DFT results

eta-AuSn4 (Ccce), -1.5% uniaxial deformation along [100] by MACE-MPA-0 (machine-learned potential) (remark: without LO-TO splitting) → top optical phonon 121 cm-1
LiScCuAl (F-43m), on the lattice of LiScAuAl by DFT-HSE06 (remark: without LO-TO splitting) → top optical phonon 387 cm-1
Na2CdSTe (P3m1) by DFT-PBEsol (remark: without LO-TO splitting) → top optical phonon 252 cm-1
InAlTe2 (C2/m) by PET-OMAD-S (machine-learned potential) (remark: without LO-TO splitting) → top optical phonon 346 cm-1
kotulskite (PdTe) (P63/mmc), -1.5% uniaxial strain along [0001] by PET-OMat-S (machine-learned potential) (remark: without LO-TO splitting) → top optical phonon 185 cm-1
B2 CsI, at 0.5 gigapascals by DFT-r2SCAN (remark: without LO-TO splitting) → top optical phonon 64 cm-1; vs measured: CsI (Pm-3m) at ambient pressure: highest zone-centre phonon 63.7 cm⁻¹ (give or take 1.7)
ordered CdSe0.5Te0.5 (P3m1) by DFT-HSE06 (remark: without LO-TO splitting) → top optical phonon 172 cm-1
FeAl3 (P42/mnm), in the unit cell of FeIn3 by DFT-r2SCAN (remark: without LO-TO splitting) → top optical phonon 284 cm-1
KTaF6 (Fm-3m), in the unit cell of RbTaF6 by DFT-r2SCAN (remark: without LO-TO splitting) → top optical phonon 679 cm-1
LaZnSi (P63/mmc) by DFT-HSE06 (remark: without LO-TO splitting) → top optical phonon 327 cm-1
Al7PAs6 (R3m) by PET-OMat-S (machine-learned potential) (remark: without LO-TO splitting) → top optical phonon 429 cm-1
RhPt5 (Cmmm), (010) in-plane biaxial strain of -1.5% by MACE-MPA-0 (machine-learned potential) (remark: without LO-TO splitting) → top optical phonon 196 cm-1
Cu2CdPbS4 (I-42m) by DFT-PBEsol (remark: without LO-TO splitting) → top optical phonon 300 cm-1
ordered PbS0.5Se0.5 (I41/amd), at 3 gigapascals by AM05 (remark: without LO-TO splitting) → top optical phonon 195 cm-1
ordered Cd0.4Zn0.6S0.2Se0.8 (R3m), -4.5% (11-20) biaxial strain, out-of-plane dimension fixed by Stillinger-Weber (force field) (remark: without LO-TO splitting) → top optical phonon 457 cm-1
LiK2BiBr6 (R-3), in the unit cell of LiK2BiCl6 by DFT-HSE06 (remark: without LO-TO splitting) → top optical phonon 282 cm-1
Au3PSe4 (Pmn21) by DFT-HSE06 (remark: without LO-TO splitting) → top optical phonon 426 cm-1
ordered Mg0.25Cd0.75S0.5Te0.5 (Pm) by DFT-PBEsol (remark: without LO-TO splitting) → top optical phonon 338 cm-1
MgTi2Pt3 (P4/mmm) by DFT-HSE06 (remark: without LO-TO splitting) → top optical phonon 298 cm-1
BaCu4P2 (R-3m) by DFT-PBEsol (remark: without LO-TO splitting) → top optical phonon 300 cm-1
Sn4GeS5 (R-3m) by DFT-r2SCAN (remark: without LO-TO splitting) → top optical phonon 234 cm-1
Ba3NiO4 (I4/mmm) by DFT-r2SCAN (remark: without LO-TO splitting) → top optical phonon 589 cm-1
AuAlSSe (Pm) by rVV10 (remark: without LO-TO splitting) → top optical phonon 451 cm-1
ordered Zn2Si0.5Ge0.5O4 (F-43m) by DFT-PBEsol (remark: without LO-TO splitting) → top optical phonon 770 cm-1